DFT results

crystal & space group & functional & result & expt. \\
\hline
NaZnH3 & C2/c & HSE06 & theoretical minimum direct band gap 4.53 eV & - \\
KNb3O8 & P21/m & r2SCAN+rVV10 & theoretical minimum direct band gap 3.33 eV & - \\
bismuth manganese trioxide (BiMnO$_3$) & R$\bar{3}$ & HSE06 & theoretical minimum direct band gap 2.05 eV; crystallographic density D$_x$ 8.38 g cm⁻³ & BiMnO3 (monoclinic distorted perovskite, C2/c): band gap 0.9 eV (powder, soft X-ray emission and absorption); BiMnO3 (perovskite): density 8.43 g/cm³ (from unit-cell volume) \\
Ca$_4$SbPO & I4mm & HSE06 & theoretical minimum direct band gap 2.04 eV & - \\
Hf5Sn2Se12 & C2/m & HSE06 & theoretical minimum direct band gap 1.27 eV & - \\
diarsenic trioxide (As$_2$O$_3$) & Fdd2 & HSE06 & theoretical minimum direct band gap 5.04 eV & As2O3 (monoclinic, P21/c): band gap 4.0 eV \\
NaMoO$_2$(IO$_4$) & P2$_1$2$_1$2 & HSE06 & theoretical minimum direct band gap 4.55 eV & - \\
CuHfNS & R$\bar{3}$m & HSE06 & theoretical minimum direct band gap 2.87 eV & - \\
CdZnTe2 & P-4m2 & HSEsol & theoretical minimum direct band gap 1.75 eV; crystallographic density D$_x$ 5.82 g cm⁻³; formation energy ΔE$_{cp}$ relative to the most competing phases 10 meV/atom & - \\
Sr$_3$VN$_3$ & Cmcm & r²SCAN & theoretical minimum direct band gap 1.47 eV & - \\
BiCuS2 & P-3m1 & HSE06 & theoretical minimum direct band gap 0.99 eV & BiCuS2 (Pnma): band gap 1.65 eV \\
RbLuAlF$_7$ & Cmcm & HSE06 & theoretical minimum direct band gap 8.75 eV & - \\
sodium hydride (NaH) & F$\bar{4}$3m & HSE06 & theoretical minimum direct band gap 5.38 eV & - \\
RaInAlTe$_4$ & I$\bar{4}$ & HSE06+D3 & theoretical minimum direct band gap 2.16 eV; crystallographic density D$_x$ 5.78 g cm⁻³; formation energy ΔE$_{cp}$ relative to the most competing phases 63 meV/atom & - \\
PbHgF$_4$ & Pmc2$_1$ & HSE06 & theoretical minimum direct band gap 3.61 eV & - \\
K2PtCl6-type rubidium hexachlorotellurate(IV) & - & HSE06 & theoretical minimum direct band gap 3.45 eV & - \\